Computed values

monoclinic HfNbCoSi<sub>2</sub> (No. 12) | r²SCAN+rVV10 | density of electronic states g(E) within roughly 0.2 eV on either side of the Fermi level 0.532 states/eV per atom
tetragonal MoRuAl (No. 107), (110) surface, 4.2 Å film | HSE06 | density of electronic states g(E) within roughly 0.2 eV on either side of the Fermi level 0.619 states/eV per atom
Y4CoPd (C2/c), (001) surface, 7.6 Å film | r²SCAN+rVV10 | density of electronic states g(E) within roughly 0.2 eV on either side of the Fermi level 0.945 states/eV per atom
alpha-ruthenium(III) iodide (No. 148), nanosheet, 2 layers | r²SCAN+rVV10 | density of electronic states g(E) within roughly 0.2 eV on either side of the Fermi level 1.035 states/eV per atom
BaIr2Sn2 (I4/mmm) | HSE06 | density of electronic states g(E) within roughly 0.2 eV on either side of the Fermi level 0.225 states/eV per atom
β-MoB (Cmcm), (100) surface, 4.7 Å film | AM05 | density of electronic states g(E) within roughly 0.2 eV on either side of the Fermi level 0.722 states/eV per atom
tetragonal Sc<sub>5</sub>Ru<sub>4</sub>Au (No. 123), (110) surface, 6.8 Å film | r2SCAN | density of electronic states g(E) within roughly 0.2 eV on either side of the Fermi level 0.957 states/eV per atom
BaPt2Zn2 (I4/mmm), (100) surface, 6.5 Å film | r2SCAN (remark: doubtful) | density of electronic states g(E) within roughly 0.2 eV on either side of the Fermi level 0.290 states/eV per atom
hexagonal VNiGa (No. 187), (11-20) surface, 10.1 Å film | HSE03 | density of electronic states g(E) within roughly 0.2 eV on either side of the Fermi level 0.756 states/eV per atom
tetragonal Sc<sub>5</sub>PtAu<sub>4</sub> (No. 123), (110) surface, 9.4 Å film | HSE06 (remark: doubtful) | density of electronic states g(E) within roughly 0.2 eV on either side of the Fermi level 0.554 states/eV per atom
tetragonal Pd<sub>4</sub>P (No. 88) | LDA | density of electronic states g(E) within roughly 0.2 eV on either side of the Fermi level 0.430 states/eV per atom
tetragonal YPtZnAl<sub>2</sub> (No. 107), (100) surface, 10.2 Å film | r2SCAN | density of electronic states g(E) within roughly 0.2 eV on either side of the Fermi level 0.607 states/eV per atom
MgY2Se3, (001) film, about 9 Å thick (on the ordered crystal's own axes) | SG4 | density of electronic states g(E) within roughly 0.2 eV on either side of the Fermi level 0.533 states/eV per atom
monoclinic Cr<sub>2</sub>Rh<sub>5</sub> (No. 15), (001) surface, 16.9 Å film | r²SCAN+rVV10 (remark: doubtful) | density of electronic states g(E) within roughly 0.2 eV on either side of the Fermi level 1.048 states/eV per atom | spin polarisation of the electronic states near the Fermi level 33.75 % | largest on-site spin moment 3.421 μB
Ta2VW3 (P4/mmm), (110) surface, 4.5 Å film | HSE06 | density of electronic states g(E) within roughly 0.2 eV on either side of the Fermi level 0.963 states/eV per atom
orthorhombic Ba<sub>2</sub>AuSe (No. 59), (010) surface, 13.1 Å film | SOGGA | density of electronic states g(E) within roughly 0.2 eV on either side of the Fermi level 0.674 states/eV per atom
UAsS (P4/nmm) | rVV10 | density of electronic states g(E) within roughly 0.2 eV on either side of the Fermi level 1.507 states/eV per atom | spin polarisation of the electronic states near the Fermi level 83.69 % | largest on-site spin moment 2.207 μB [measured: ordered moment 1.24 μB (for U, 4 K, neutron powder diffraction)]
Fe5As (Cmmm) | r2SCAN (remark: doubtful: it relaxed to a cell whose proportions differ from the given one's by over 8%) | density of electronic states g(E) within roughly 0.2 eV on either side of the Fermi level 0.657 states/eV per atom | spin polarisation of the electronic states near the Fermi level -45.71 % | largest on-site spin moment 2.868 μB
hexagonal V<sub>2</sub>AlN (No. 194), (11-20) surface, 5.7 Å film | HSE06 | density of electronic states g(E) within roughly 0.2 eV on either side of the Fermi level 0.482 states/eV per atom
orthorhombic In<sub>2</sub>BiTe (No. 63), (110) surface, 9.1 Å film | r2SCAN | density of electronic states g(E) within roughly 0.2 eV on either side of the Fermi level 0.279 states/eV per atom
monoclinic Y<sub>8</sub>Zn<sub>2</sub>In (No. 12), (010) surface, 7.7 Å film | optPBE-vdW | density of electronic states g(E) within roughly 0.2 eV on either side of the Fermi level 1.413 states/eV per atom
trigonal PdAuCuSn<sub>2</sub> (No. 156), (11-20) surface, 8.8 Å film | r2SCAN | density of electronic states g(E) within roughly 0.2 eV on either side of the Fermi level 0.363 states/eV per atom
cubic ScAuZnIn (No. 216), (110) surface, 11.7 Å film | r²SCAN+SOC | density of electronic states g(E) within roughly 0.2 eV on either side of the Fermi level 0.394 states/eV per atom
Hf3RhPd2Al3 (P-62m), (10-10) surface, 12.4 Å film | HSE06 | density of electronic states g(E) within roughly 0.2 eV on either side of the Fermi level 0.468 states/eV per atom
tetragonal EuZn<sub>2</sub>Sn<sub>2</sub> (No. 129), (100) surface, 6.8 Å film | HISS (remark: doubtful) | density of electronic states g(E) within roughly 0.2 eV on either side of the Fermi level 0.306 states/eV per atom
orthorhombic NbTe<sub>5</sub> (No. 63), nanosheet, 2 layers | LDA | density of electronic states g(E) within roughly 0.2 eV on either side of the Fermi level 0.447 states/eV per atom
CoNi<sub>2</sub>, (001)-oriented slab, about 10 Å thick, with Si for the outermost Ni | HSE03 | density of electronic states g(E) within roughly 0.2 eV on either side of the Fermi level 0.340 states/eV per atom | spin polarisation of the electronic states near the Fermi level -16.27 % | largest on-site spin moment 2.197 μB
tetragonal Y<sub>5</sub>InTe<sub>4</sub> (No. 87), (100) surface, 9.6 Å film | r2SCAN | density of electronic states g(E) within roughly 0.2 eV on either side of the Fermi level 0.492 states/eV per atom
monoclinic MgSc<sub>2</sub>Br<sub>6</sub> (No. 12), nanosheet, 2 layers | HSE06+D3(BJ) | density of electronic states g(E) within roughly 0.2 eV on either side of the Fermi level 0.478 states/eV per atom
trigonal Pt<sub>3</sub>Cu<sub>2</sub> (No. 164), (10-10) surface, 7.0 Å film | r²SCAN+SOC | density of electronic states g(E) within roughly 0.2 eV on either side of the Fermi level 0.896 states/eV per atom
orthorhombic LaNi<sub>2</sub>Al<sub>5</sub> (No. 71), (010) surface, 17.5 Å film | HSE12s+SOC | density of electronic states g(E) within roughly 0.2 eV on either side of the Fermi level 0.339 states/eV per atom
cubic MgAuIn (No. 216), (110) surface, 11.4 Å film | TASK (remark: doubtful) | density of electronic states g(E) within roughly 0.2 eV on either side of the Fermi level 0.403 states/eV per atom